When NiAl (Pm-3m) is measured, a = 2.88 Å (CsCl type, 298 K) and the density is 5.86 g/cm³.
Task: estimate the PBE result for B2 NiAl in Pm-3m.
Answer: lattice constant a 2.894 Å, density 5.871 g/cm³, mean distance to the nearest neighbour 2.506 Å, shortest distance from Ni to its first shell of neighbours 2.506 Å and longest distance from Ni to its first shell of neighbours 2.506 Å

Q: What does r²SCAN give for TiMo intermetallic in Cmmm?
A: The lattice constant a is 3.180 Å, the lattice constant b is 4.665 Å, the lattice constant c is 4.264 Å, the density is 7.550 g/cm³, the mean distance to the nearest neighbour is 2.660 Å and the shortest distance from Mo to another atom is 2.660 Å.

Q: What does PBEsol give for ordered Sc$_{0.4}$In$_{0.4}$Ga$_{0.2}$N in R3m (+1% axial strain in the [0001] direction)?
A: The lattice constant a is 3.181 Å, the lattice constant c is 39.09 Å, the density is 6.678 g/cm³, the mean distance to the nearest neighbour is 2.235 Å, the shortest distance from In to its first shell of neighbours is 2.296 Å and the longest distance from In to its first shell of neighbours is 2.321 Å.

Q: What does rev-vdW-DF2 give for WMoTe4 in Cm (+1% biaxial strain in the (100) plane)?
A: The lattice constant a is 14.17 Å, the lattice constant b is 3.592 Å, the lattice constant c is 6.222 Å, the density is 8.379 g/cm³, the mean distance to the nearest neighbour is 2.746 Å and the shortest distance from W to its first shell of neighbours is 2.745 Å.

Task: estimate the LDA result for Ga$_{2}$NP in P-4m2.
Answer: lattice constant a 3.493 Å, lattice constant c 4.917 Å, density 5.105 g/cm³ and mean distance to the nearest neighbour 2.082 Å

Task: estimate the PBE+D3(BJ) result for ordered In$_{0.75}$Ga$_{0.25}$Se$_{0.5}$S$_{0.5}$ in R3m.
Answer: lattice constant a 3.881 Å, lattice constant c 48.55 Å, density 5.005 g/cm³, mean distance to the nearest neighbour 2.556 Å, shortest distance from Ga to its first shell of neighbours 2.438 Å and longest distance from Ga to its first shell of neighbours 2.626 Å

As measured, LaPd2Ge2 (I4/mmm) has a = 4.338, c = 10.063 Å (CeAl2Ga2 type).
Q: What does r²SCAN give for LaPd2Ge2 in I4/mmm?
A: The lattice constant a is 4.384 Å, the lattice constant c is 10.13 Å, the density is 8.479 g/cm³, the mean distance to the nearest neighbour is 2.688 Å, the shortest distance from La to its first shell of neighbours is 3.344 Å and the longest distance from La to its first shell of neighbours is 3.349 Å.

Task: estimate the PBEsol result for W$_{2}$MoGe$_{2}$Si$_{4}$ in Cm (-4.5% axial strain in the [010] direction).
Answer: lattice constant a 8.635 Å, lattice constant b 3.086 Å, lattice constant c 9.859 Å, density 9.855 g/cm³, mean distance to the nearest neighbour 2.583 Å and shortest distance from Ge to its first shell of neighbours 2.623 Å

In the lab, BaFCl (P4/nmm) shows a = 4.39, c = 7.23 Å (E0_1 type) and a density of 4.51 g/cm³ (tetragonal, 291 K).
Task: estimate the PBE result for matlockite-type BaFCl.
Answer: lattice constant a 4.427 Å, lattice constant c 7.320 Å, density 4.440 g/cm³, mean distance to the nearest neighbour 2.861 Å, shortest distance from Ba to its first shell of neighbours 2.672 Å and longest distance from Ba to its first shell of neighbours 2.672 Å

Task: estimate the LDA result for In$_{6}$AlAs$_{4}$Sb$_{3}$ in Imm2 (biaxially strained by +0.5% in the (001) plane).
Answer: lattice constant a 4.391 Å, lattice constant b 4.406 Å, lattice constant c 42.60 Å, density 5.563 g/cm³, mean distance to the nearest neighbour 2.649 Å and shortest distance from In to its first shell of neighbours 2.635 Å

Q: What does PBEsol give for ordered KTa$_{0.5}$Nb$_{0.5}$O$_{3}$ in P4/mmm?
A: The lattice constant a is 3.980 Å, the lattice constant c is 7.960 Å, the density is 5.901 g/cm³ and the mean distance to the nearest neighbour is 2.153 Å.

Q: What does PBE give for Hf$_{2}$FeIr$_{5}$B$_{2}$ (hafnium iron iridium boride) in P4/mbm?
A: The lattice constant a is 9.130 Å and the lattice constant c is 3.286 Å.

Task: estimate the PBE result for TbV2Fe10 in Immm.
Answer: lattice constant a 4.674 Å, lattice constant b 8.436 Å and lattice constant c 8.512 Å

Experiment gives MnCr2O4 (spinel, Fd-3m) a density of 4.97 g/cm³.
Task: estimate the LDA result for MnCr$_{2}$O$_{4}$ (manganese chromium oxide) in I4$_{1}$md.
Answer: lattice constant a 5.879 Å, lattice constant c 8.041 Å, density 5.327 g/cm³ and mean distance to the nearest neighbour 1.951 Å

Task: estimate the PBE result for ordered Hf$_{0.5}$Zr$_{0.5}$N in P3m1.
Answer: lattice constant a 3.171 Å, lattice constant c 21.88 Å, density 10.38 g/cm³ and mean distance to the nearest neighbour 2.278 Å

Task: estimate the r²SCAN result for TaMo2N3 in P-3m1 (at 9 GPa).
Answer: lattice constant a 3.097 Å, lattice constant c 7.305 Å, density 11.35 g/cm³ and mean distance to the nearest neighbour 2.153 Å

Task: estimate the PBE+U result for CdNi$_{3}$O$_{4}$ (cadmium nickel oxide) in P1.
Answer: lattice constant a 5.673 Å, lattice constant b 5.673 Å and lattice constant c 5.710 Å

Task: estimate the LDA result for RuPdZn$_{2}$ intermetallic in Pmm2 (biaxially strained by -0.5% in the (010) plane).
Answer: lattice constant a 2.641 Å, lattice constant b 4.156 Å, lattice constant c 4.844 Å, density 10.57 g/cm³, mean distance to the nearest neighbour 2.596 Å and shortest distance from Pd to its first shell of neighbours 2.607 Å

Task: estimate the PBE result for LaYAl$_{2}$O$_{6}$ (lanthanum yttrium aluminum oxide) in I-42m (biaxially strained by -1% in the (001) plane).
Answer: lattice constant a 5.272 Å, lattice constant c 7.673 Å, density 5.882 g/cm³, mean distance to the nearest neighbour 2.012 Å, shortest distance from O to its first shell of neighbours 1.907 Å and longest distance from O to its first shell of neighbours 1.918 Å

Task: estimate the PBEsol result for an isolated sheet of HAlO$_{2}$.
Answer: lattice constant a 2.890 Å, lattice constant b 3.674 Å, height between the outermost atoms 5.274 Å and longest distance from O to its first shell of neighbours 1.975 Å

Q: What does PBE give for ordered In$_{0.5}$Ga$_{0.125}$Al$_{0.375}$N in Cm (biaxially strained by +0.5% in the (001) plane)?
A: The lattice constant a is 22.68 Å, the lattice constant b is 3.364 Å, the lattice constant c is 5.830 Å, the density is 5.577 g/cm³, the mean distance to the nearest neighbour is 1.989 Å and the shortest distance from Ga to its first shell of neighbours is 1.983 Å.

Task: estimate the LDA result for PdAuAgIn intermetallic in F-43m.
Answer: lattice constant a 6.421 Å, density 13.20 g/cm³, mean distance to the nearest neighbour 2.780 Å, shortest distance from Ag to its first shell of neighbours 2.780 Å and longest distance from Ag to its first shell of neighbours 2.780 Å

Q: What does PBE+U give for GdRhC2 in P41?
A: The lattice constant a is 3.841 Å and the lattice constant c is 15.36 Å.

Q: What does PBE give for IrCo$_{5}$ intermetallic in Amm2 (P = 1.5 GPa)?
A: The lattice constant a is 4.087 Å, the lattice constant b is 2.571 Å, the lattice constant c is 13.13 Å, the density is 11.72 g/cm³, the mean distance to the nearest neighbour is 2.482 Å and the shortest distance from Ir to its first shell of neighbours is 2.529 Å.

Task: estimate the PBEsol result for DyCeFe$_{2}$Si$_{2}$ (dysprosium cerium iron silicide) in P4mm (biaxially strained by +1% in the (001) plane).
Answer: lattice constant a 4.036 Å, lattice constant c 6.396 Å, density 7.500 g/cm³, mean distance to the nearest neighbour 2.498 Å, shortest distance from Si to its first shell of neighbours 2.317 Å and longest distance from Si to its first shell of neighbours 2.332 Å

Q: What does PBE give for ordered Hg$_{0.8}$Zn$_{0.2}$Te in I-4m2 (biaxially strained by +0.75% in the (110) plane)?
A: The lattice constant a is 4.640 Å, the lattice constant c is 33.09 Å, the density is 7.019 g/cm³, the mean distance to the nearest neighbour is 2.834 Å, the shortest distance from Zn to its first shell of neighbours is 2.730 Å and the longest distance from Zn to its first shell of neighbours is 2.730 Å.

Task: estimate the PBE result for Y$_{2}$VN$_{2}$O$_{2}$ in P-6m2 (P = 2.5 GPa).
Answer: lattice constant a 3.313 Å, lattice constant c 9.516 Å, density 5.303 g/cm³, mean distance to the nearest neighbour 2.120 Å and mean distance from the V site to its 5 nearest neighbours 1.958 Å

Task: estimate the PBEsol result for HfSiC2 in P63mc.
Answer: lattice constant a 3.280 Å, lattice constant c 11.11 Å, density 7.399 g/cm³ and mean distance to the nearest neighbour 1.964 Å

Q: What does PBEsol give for Si2CGe in Pmn21 (+1.5% biaxial strain in the (001) plane)?
A: The lattice constant a is 3.348 Å, the lattice constant b is 6.495 Å, the lattice constant c is 5.547 Å, the density is 3.877 g/cm³, the mean distance to the nearest neighbour is 2.040 Å and the shortest distance from C to its first shell of neighbours is 1.936 Å.

Experimentally, RuSb2 (Pnnm) has a = 5.951, b = 6.674, c = 3.179 Å (X-ray diffraction, on the paper's own axes). Experimentally, unstrained RuSb2 (loellingite, Pnnm) has a density of 9.18 g/cm³ (298 K).
Task: estimate the r²SCAN result for marcasite-type RuSb2 in Pnnm (+1% biaxial strain in the (001) plane).
Answer: lattice constant a 6.037 Å, lattice constant b 6.780 Å, lattice constant c 3.197 Å, density 8.745 g/cm³, mean distance to the nearest neighbour 2.668 Å and shortest distance from Ru to its first shell of neighbours 2.668 Å

In experiments on CaF2 (Pnma), a = 6.018, b = 3.614, c = 7.023 Å (single crystal, single-crystal X-ray diffraction, on the paper's own axes). In experiments on CaF2 (cubic, Fm-3m), the density is 3.18 g/cm³ (293 K).
Task: estimate the r²SCAN result for orthorhombic CaF$_{2}$.
Answer: lattice constant a 5.937 Å, lattice constant b 3.564 Å, lattice constant c 6.996 Å, density 3.503 g/cm³, mean distance to the nearest neighbour 2.318 Å and shortest distance from Ca to its first shell of neighbours 2.291 Å

In the lab, Cs2PdI6 (I4/mmm) shows a = 8.987, c = 9.24 Å (single crystal, single-crystal X-ray diffraction).
Q: What does r²SCAN give for Cs2PdI6 (cesium palladium iodide) in I4/mmm?
A: The lattice constant a is 9.123 Å, the lattice constant c is 9.207 Å, the density is 4.913 g/cm³ and the mean distance to the nearest neighbour is 3.000 Å.